formula, symmetry, system, measured, functional, remark, result
Se2SnTe2Zr, No. 164, -, -, rev-vdW-DF2, -, energy of formation -0.62 eV per atom
C10H24Cu2N4O8, No. 2, at 0.5 GPa, -, SCAN+rVV10, not the ground state, net moment 0.04 μB per atom
Mg4Se2Te3Zn, No. 12, -, -, PET-OMat-S (machine-learned potential), -, energy of formation -0.81 eV per atom
Ca-Ag compound CaAg2, No. 191, -, CaAg2 (Imma): formation enthalpy = -0.25 eV per atom (by solution calorimetry), DFT-r2SCAN, -, energy of formation -0.25 eV per atom
CuAu-type copper gallium telluride, -, -, -, DFT-r2SCAN, -, median energy of the optical transitions 3.273 eV
Ru-Ir-Pd-Ni compound Ru3Ir2PdNi6, No. 25, on the lattice of Fe3Ir2PdNi6, -, DFT-r2SCAN, -, density of states within about 0.4 eV of the Fermi level 1.385 states/eV per atom
C5BCl2MnO5, Fdd2, at 3 GPa, -, r2SCAN+D3(BJ), doubtful, hole mass (harmonic mean over directions) 6.497 m_e
Fe2P2O7, C2/m, -, -, TPSS, -, net moment 0.73 μB per atom
C4H5ClN2O4, No. 14, at 3 GPa, "C4H5ClN2O4 (P21/c) at ambient pressure: volume = 10.63 Å³/atom (294 K, diffraction)", HSE06+D3, -, volume 9.0 Å³ per atom
Ru-Ga compound RuGa2, No. 123, -, -, DFT-PBEsol, -, bulk modulus 129 GPa
MgCu4Sn-type MgNi4Y, -, "+2% uniaxial strain along [110], other dimensions held", -, PET-OMat-S (machine-learned potential), -, "energy relative to the unstrained cell 3.567 meV/atom; uniaxial stress, positive in tension 3.936 GPa"
W-Ag compound W5Ag3, No. 12, -, -, PET-OMat-S (machine-learned potential), -, lowest optical phonon at the zone centre (negative if imaginary) 31.13 cm⁻¹
cubic barium zirconate, -, -2% biaxial strain in the (110) plane, "unstrained BaZrO3 (Pm-3m): static permittivity = 43 (ceramic, at 1 MHz)", DFT-r2SCAN, doubtful: two programs disagree under PBEsol, static permittivity 51.3
carbon dioxide, No. 136, at 3 GPa, -, HSE06+D3, -, theoretical band gap 8.47 eV
Cr-Mn-Pt compound CrMnPt6, No. 123, +2% biaxial strain in the (110) plane, -, PBEsol+SOC, -, "density of states within about 0.2 eV of the Fermi level 1.169 states/eV per atom; largest spin moment on one atom 3.772 μB; largest orbital moment on one atom, in size 0.181 μB"
ZrRu2Si3 (zirconium ruthenium silicide), No. 139, -, -, DFT-PBEsol, -, energy of formation -0.59 eV per atom
Ag2F3, R-3c, started as R-3, -, SCAN, -, density of states within about 0.2 eV of the Fermi level 0.422 states/eV per atom; energy relative to the R-3c structure 0.00 meV/atom
CsBiH (cesium bismuth hydride), No. 12, -, -, PET-MAD-S 1.6 (machine-learned potential), -, shear modulus (Hill average) 4.90 GPa; Young's modulus (Hill average) 12.37 GPa; Poisson's ratio (Hill average) 0.263; longitudinal speed of sound in a polycrystal 1.743 km/s; transverse speed of sound in a polycrystal 0.989 km/s; elastic Debye temperature 97.44 K
ZrTiMoO6 (zirconium titanium molybdenum oxide), No. 8, -, -, DFT-PBEsol, -, theoretical band gap 0.00 eV
β-zinc pyrovanadate, -, -1.5% biaxial strain in the (001) plane, -, v2-sregTM, -, theoretical band gap 2.47 eV
thortveitite-type indium germanate, -, -, band gap = 4.43 eV, PBE0-1/3, -, theoretical band gap 5.47 eV
sulfur, No. 14, at 8 GPa, -, HSE06+D3(BJ), -, theoretical smallest direct gap 2.931 eV
Ga2AlP2As, I4/mmm, -, -, DFT-r2SCAN, -, density of states within about 0.2 eV of the Fermi level 0.469 states/eV per atom
CaBi2NbO6 (calcium bismuth niobium oxide), No. 146, -, -, SevenNet-l3i5 (machine-learned potential), -, lowest optical phonon at the zone centre (negative if imaginary) 67.37 cm⁻¹